HSE06 run on NaAlP2S6 (Fdd2), neutral vacant Al site, 40-atom cell, from the pure elements (remark: doubtful: it includes the strain energy of another functional's geometry) finished: E_form = 6.22 eV
HSE06 run on CsHF2 (C2/m) finished: electron effective mass = 0.57 m_e
PBEsol run on Y3Si (Pnma), (010) slab, 9.0 Å film finished: surface formation energy = 1.20 J/m^2
r2SCAN run on TaMo10 (C2/m) finished: density of states N(E) averaged over approximately EF ± 0.4 eV = 0.539 states/eV per atom
LDA run on YCu2Si2 (I4/mmm) finished: density of states N(E) averaged over approximately EF ± 0.2 eV = 0.240 states/eV per atom
HSE06 run on trirutile WV2O6, Ir replacing vanadium, 1 in 8 finished: density of states N(E) averaged over approximately EF ± 0.4 eV = 0.000 states/eV per atom, total magnetic moment per cell = 14 μ_B, highest spin moment of any atom = 1.662 μ_B
OFR2 run on SnS (Cmc21), sheet, 5 layers finished: calculated Eg = 1.16 eV [experiment: SnS (orthorhombic monolayer, Pnma): optical gap 1.4 eV (monolayer, UV-visible absorption)]
HSE06 run on BaSi2 (P4332) finished: calculated width of the largest electronic gap close to EF = 0.390 eV, calculated gap between the highest occupied and lowest unoccupied levels = 0.390 eV [experiment: BaSi2 (orthorhombic): band gap 1.3 eV (polycrystal, resistivity vs temperature)]
r²SCAN+D3(BJ) run on Ti4CN3 (P2/c), (110) slab, 7.6 Å film finished: vacuum work function = 2.74 eV
HSE06 run on rock-salt AmP finished: density of states N(E) averaged over approximately EF ± 0.4 eV = 0.911 states/eV per atom, spin polarization near the Fermi level = 90.17 %, highest spin moment of any atom = 5.952 μ_B
HSE06 run on Au3TaSeS3 (R3m) finished: density ρ = 7.295 g cm⁻³, average nearest-neighbor distance = 2.411 Å, unit-cell edge length a = 8.562 Å, c = 10.19 Å, average distance from Se to its 4 nearest neighbors = 2.580 Å, average distance from S to its 4 nearest neighbors = 2.463 Å
PBEsol run on MgAu2ZnAl (P3m1) finished: lowest zone-centre optic mode frequency (negative when imaginary) = 70.74 cm^-1